DFT results

With PET-MAD-S 1.6 (machine-learned potential), we obtain for SrLi₂K₂P₂ (R3̄m) (-1% isotropic strain within the (0001) plane) a volume of 31.2 Å³ per atom. With SevenNet-0 (machine-learned potential), we obtain for PtRh₅ (Cmmm) a volume of 14.5 Å³ per atom. Calculations on AlIr₆Zr (P4/mmm) (uniaxially strained by +2% along [001]) with HSE06 yield a volume of 14.7 Å³ per atom. With HSE06+D3, we obtain for C₃H₃BrO₂ (Cmc2₁) (under 2 GPa) a calculated band gap of 4.01 eV. With PBEsol+SOC, we obtain for NiUSr₂O₆ (Fm3̄m) a largest spin moment on one atom of 1.413 μB and a largest orbital moment on one atom, in size of 0.182 μB. Calculations on a free-standing 2D crystal of InSe (uniaxially strained by +0.8% along a shortest lattice vector) with PBE0@PBE yield a calculated smallest direct gap of 2.879 eV. Calculations on ZnTiBr6 (R-3) with PET-MAD-S 1.6 (machine-learned potential) yield a lowest optical phonon at the zone centre (negative if imaginary) of -37.18 cm⁻¹. With SCC-DFTB+LJ (tight binding), we obtain for C10H6S2 (P-1) (at 2 GPa) a calculated smallest direct gap of 2.617 eV. Calculations on Al5InP2As4 (P3m1) (+2% uniaxial strain along [1-100], other dimensions held) with HSE06 yield a calculated band gap of 1.45 eV. Calculations on anticotunnite Mg₂Ge (-1.6% isotropic strain within the (001) plane) with CHGNet 0.3.0 (machine-learned potential) yield a volume of 20.3 Å³ per atom. With r²SCAN, we obtain for GaFe₅ (P3̄m1) a volume of 12.0 Å³ per atom. Calculations on RbCN (R3m) (lattice parameters set to KCN values) with r²SCAN yield an electron effective mass of 0.76 electron masses. With HSE06, we obtain for MnCsI₃ (Pm3̄m) an electron effective mass of 0.23 electron masses. Calculations on Cu₄Ag₃Pt (Pmm2) (+0.5% isotropic strain within the (100) plane) with GGA-PBEsol yield a volume of 13.9 Å³ per atom. Calculations on Zn₂TlRbP₂ (P3̄m1) with HSE12 yield a calculated smallest direct gap of 1.809 eV. Calculations on Sr₂Ca₂AsBiO (I4mm) (+3% isotropic strain within the (110) plane) with GGA-PBEsol yield a volume of 27.4 Å³ per atom. With LDA, we obtain for Na₂HI (P4/mmm) a hole mass (harmonic mean over directions) of 1.154 m_e, a median energy of the optical transitions of 5.841 eV, a shear modulus (Hill average) of 11.81 GPa, a Young's modulus (Hill average) of 29.70 GPa and an elastic constant C11 of 38.52 GPa. Calculations on Mg₂BaP₂O₈ (P3̄) with r²SCAN yield an electron effective mass of 0.53 electron masses. Calculations on NaLu2NbO6 (R3) (R3 order with 75% unlike pairs) with r²SCAN yield a volume of 13.0 Å³ per atom. With GGA-PBEsol, we obtain for Cu3AgIn5 (I-4m2) (+1.5% shear strain between [001] and [100]) a density of states within about 0.2 eV of the Fermi level of 0.315 states/eV per atom, an energy relative to the unstrained cell of 0.371 meV/atom and a shear stress of 0.390 GPa. Calculations on TiCo2Al2 (R3m) with EAM (force field) (remark: doubtful: it relaxed to a cell whose proportions differ from the given one's by over 8%) yield an elastic constant C44 of 39.74 GPa, a Poisson's ratio (Hill average) of 0.316, a longitudinal speed of sound in a polycrystal of 5.797 km/s, a transverse speed of sound in a polycrystal of 3.007 km/s and an elastic Debye temperature of 410.1 K. Calculations on CuPt₅ (P6̄2m) ([0001]–[11̄00] shear strain: +1.8%) with HSE06 yield a density of states within about 0.2 eV of the Fermi level of 1.192 states/eV per atom, an energy relative to the unstrained cell of 0.516 meV/atom and a shear stress of 0.566 GPa. With rev-vdW-DF2, we obtain for Mg₂Pb₃S₅ (R3m) a volume of 25.8 Å³ per atom. In the lab, MoF3 (Pm-3m) shows a volume of 14.81 Å³/atom (diffraction). Calculations on MoF3 (Pm-3m) with LDA (remark: doubtful) yield a volume of 15.4 Å³ per atom.